Calculated properties

Task: estimate the HSE06 result for BaSrMn2F12 (space group No. 166) (remark: doubtful).
Answer: hole effective mass (harmonic mean over directions) 3.148 m_0

Q: What does MS0 give for a neutral Sr-on-La antisite (site 3 of 3) in SrLa3Au4 (space group No. 123) (simulation box of 32 atoms)?
A: The electronic density of states near the Fermi level (within about 0.4 eV) is 0.695 states/eV per atom.

Q: What does r²SCAN+D3(BJ)-ATM give for a neutral Ga vacancy in Y2Ir3Ga (space group No. 166) (simulation box of 24 atoms) (remark: doubtful: the average over energy may be far from the value at the Fermi level itself, and can even change the other way)?
A: The electronic density of states near the Fermi level (within about 0.4 eV) is 0.630 states/eV per atom.

Task: estimate the SevenNet-0 (machine-learned potential) result for a neutral S vacancy (site 2 of 5) in a sheet of WMo2S5Te (pure-element reservoirs, 27-atom supercell).
Answer: defect formation enthalpy ΔHf 2.7 eV

Q: What does PBE0 give for a substitutional Ti impurity at the In site in InSbF6 (space group No. 12) (site fraction 1/4) (remark: doubtful: it relaxed to a cell whose proportions differ from the given one's by over 8%)?
A: The calculated largest Eg near the Fermi energy is 3.061 eV, the calculated gap between the highest occupied and lowest unoccupied levels is 3.061 eV, the total spin magnetic moment of the cell is 1 μ_B and the largest on-site spin moment is 0.773 μ_B.

Task: estimate the PBEsol result for the (100) surface of LaSeCl (space group Pnma) (11.3 Å film).
Answer: calculated smallest direct gap 1.426 eV

Task: estimate the r²SCAN+SOC result for Nb2WSi6 (space group C222).
Answer: electronic density of states near the Fermi level (within about 0.4 eV) 0.280 states/eV per atom

Q: What does mBEEF give for a neutral F interstitial in RbSbTe2 (space group R3m) (28-atom cell)?
A: The calculated largest Eg near the Fermi energy is 0.844 eV and the calculated gap between the highest occupied and lowest unoccupied levels is 0.000 eV.

Q: What does HSE06 give for a neutral H interstitial in Zr3AuC (space group Cmcm) (30-atom cell, from the pure elements) (remark: doubtful: it includes the strain energy of another functional's geometry)?
A: The defect formation enthalpy ΔHf is -0.9 eV.

Q: What does r2SCAN give for a neutral Cu-on-Pd antisite (site 1 of 2) in Pd6CuGa (space group No. 123) (simulation box of 32 atoms)?
A: The electronic density of states near the Fermi level (within about 0.4 eV) is 0.817 states/eV per atom.

Task: estimate the PBEsol result for the (010) surface of Sc2RuGeSi (space group C2/m) (8.1 Å film).
Answer: electron work function 4.0 eV

Q: What does SevenNet-l3i5 (machine-learned potential) give for a neutral Sb-on-In antisite in In2Ga4AlSb7 (space group No. 44) (pure-element reservoirs, 28-atom supercell)?
A: The defect formation enthalpy ΔHf is 1.1 eV.

Q: What does r2SCAN give for Pd5AgAu2 (space group No. 65)?
A: The mass density is 13.58 g/cm3, the mean distance to the closest neighbouring atom is 2.795 Å, the lattice parameter a is 7.916 Å, the lattice constant b is 8.075 Å, the c-axis length is 3.957 Å and the avg. distance from Ag to its 12 NNs is 2.825 Å.

Task: estimate the TM result for Ca4Mg2Pd5AuAs8 (space group No. 111) (dopants on mutually distant sites).
Answer: electronic density of states near the Fermi level (within about 0.4 eV) 0.351 states/eV per atom

Task: estimate the r²SCAN+rVV10 result for a substitutional Ni impurity at the Au site in MgYAu2 (space group No. 225) (site fraction 1/16).
Answer: substitution energy 1.4 eV

Q: What does r2SCAN give for the (001) surface of ScIrO4 (space group P21/c) (10.6 Å film)?
A: The mean distance to the closest neighbouring atom is 1.940 Å, the film thickness (nucleus to nucleus) is 9.603 Å and the shortest interatomic distance d_min is 1.827 Å.

Task: estimate the HSE06 result for a neutral Ta vacancy in TaRhNi4 (space group No. 216) (simulation box of 24 atoms).
Answer: electronic density of states near the Fermi level (within about 0.4 eV) 0.538 states/eV per atom, spin polarization near EF -46.79 %, total spin magnetic moment of the cell 9.541 μ_B and largest on-site spin moment 0.656 μ_B

Q: What does PET-OMat-S (machine-learned potential) give for a substitutional Co impurity at the Ru site in Ta2RuPt (space group No. 139) (site fraction 1/8)?
A: The substitution energy is 0.5 eV.

Q: What does r²SCAN+D3(BJ) give for Ge3SSe5 (space group No. 157)?
A: The average volume per atom is 22 A^3/atom.

Q: What does HSE06 give for HgZn7S7Te (space group No. 6)?
A: The calculated largest Eg near the Fermi energy is 1.478 eV and the calculated gap between the highest occupied and lowest unoccupied levels is 1.478 eV.

Task: estimate the HSE06 result for a neutral Pt vacancy in La8RuIrPt2 (space group No. 10) (simulation box of 24 atoms).
Answer: electronic density of states near the Fermi level (within about 0.4 eV) 0.905 states/eV per atom

Q: What does HSE06 give for cubic Hf3N4 (space group No. 220)?
A: The calculated largest Eg near the Fermi energy is 1.944 eV and the calculated gap between the highest occupied and lowest unoccupied levels is 1.944 eV.
Measurements on it find a band gap of 2.05 eV (soft X-ray absorption and emission spectroscopy).

Q: What does HSE06 give for Ta6V7 (10-11) (space group No. 166) (thickness t = 12.8 Å)?
A: The electronic density of states near the Fermi level (within about 0.2 eV) is 0.657 states/eV per atom.

Task: estimate the r2SCAN result for the (100) surface of Pt4CuSn (space group C2/m) (4.4 Å film) (remark: doubtful).
Answer: electronic density of states near the Fermi level (within about 0.2 eV) 1.041 states/eV per atom